Calculated properties

A sheet of SnSSe in C2/m (3-layer stack) was studied in PBE+D3, where its E_vac − E_VBM equals 6.13 eV.
Within SCAN, a (11-20) film of CdZnS2 (around 8 Å in thickness, indices relative to the ordered structure's axes, outermost S exchanged for Te) is found to have an E_vac − E_VBM of 6.08 eV.
The (1 0 0) surface of zirconium dioxide (ZrO2) in P4_2/nmc (film thickness 5.4 Å) was studied in HSE06@PBE, where its E_vac − E_VBM equals 6.14 eV.
Within GGA-PBE, Ba2Ge (0 1 0) in Pnma (film thickness 10.9 Å) is found to have an E_vac − E_VBM of 2.24 eV.
The (101) surface of Na4SSe in P4/mmm (15.3 Å film) was studied in LAK, where its E_vac − E_VBM equals 4.26 eV.
Within r²SCAN, the (1 1 1) surface of copper(I) oxide (Cu2O) in Pn-3m (film thickness 4.8 Å) is found to have an E_vac − E_VBM of 5.26 eV. In the lab, it shows an ionisation energy of 5.62 eV (cuprite, simple cubic, (111) face, 300 K, photoemission with 6 eV laser light).
The (11-20) surface of calcium hydride chloride (CaHCl) in P6_3/mmc (film thickness 7.7 Å) was studied in PBE+D3(BJ), where its E_vac − E_VBM equals 5.05 eV.
Within r²SCAN+D4, a sheet of Bi2InSbTe6 in Pm (2-layer stack) (remark: doubtful) is found to have an E_vac − E_VBM of 5.34 eV.